First-principles data

Calculations on monoclinic BeCdHgZnS₄ (Pm) with r2SCAN yield a lowest optical phonon at the zone centre (negative if imaginary) of 31.86 cm⁻¹, a mean electronic relative permittivity of 6.057 and a long-wavelength refractive index (mean over directions) of 2.461.
In the lab, unstrained BN (F-43m) shows a volume of 5.91 Å³/atom (diffraction). Calculations on BN (F-43m) (+3.6% uniaxial strain along [111]) with SCAN yield a volume of 6.0 Å³ per atom.
With PBEsol, we obtain for hexagonal intermetallic TaAuAl (P6₃/mmc) a formation energy of -0.23 eV per atom.
As measured, SiS2 (I-42d) has a = 5.42, c = 8.718 Å (diffraction). As measured, SiS2 (Ibam) has a density of 2020 kg/m³ (298 K). With r2SCAN, we obtain for tetragonal silicon disulfide (I4̄2d) a lattice constant a of 5.543 Å, a lattice constant c of 8.696 Å, a density of 2.292 g/cm³, a mean distance to the nearest neighbour of 2.136 Å, a shortest distance from S to its first shell of neighbours of 2.136 Å and a longest distance from S to its first shell of neighbours of 2.136 Å.
Calculations on monoclinic AuGeAs₂ (C2/m) (-0.75% biaxial strain in the (010) plane) with PBEsol (remark: without LO-TO splitting) yield a highest zone-center phonon of 223 cm⁻¹.
Calculations on monoclinic Sr₆S₅Te (C2/m) with r2SCAN yield a lowest optical phonon at the zone centre (negative if imaginary) of 80.50 cm⁻¹.
Calculations on Mg3CdZn2O6 (P3m1) with PBEsol yield an elastic Debye temperature of 399.9 K.
With LDA, we obtain for monoclinic FeAsTe (P2₁/c) (-2% uniaxial strain along [010]) an energy relative to the unstrained cell of 6.968 meV/atom and a uniaxial stress, positive in tension of -6.528 GPa.
With LDA, we obtain for monoclinic Bi₄Se₄Br₃Cl (Cm) (remark: without LO-TO splitting) a highest zone-center phonon of 200 cm⁻¹.
With WC, we obtain for B4P2AsSb (Amm2) (remark: doubtful) an electron effective mass of 0.33 electron masses.
With r2SCAN, we obtain for Cu4Zr2Se5S (Cm) a formation energy of -0.91 eV per atom.
With r2SCAN, we obtain for tetragonal CuAlBr₄ (copper(I) tetrabromoaluminate) (I4̄) an elastic constant C33 of 23.32 GPa, an elastic constant C44 of 12.56 GPa, a Poisson's ratio (Hill average) of 0.213, a longitudinal speed of sound in a polycrystal of 2.322 km/s, a transverse speed of sound in a polycrystal of 1.401 km/s and an elastic Debye temperature of 149.1 K.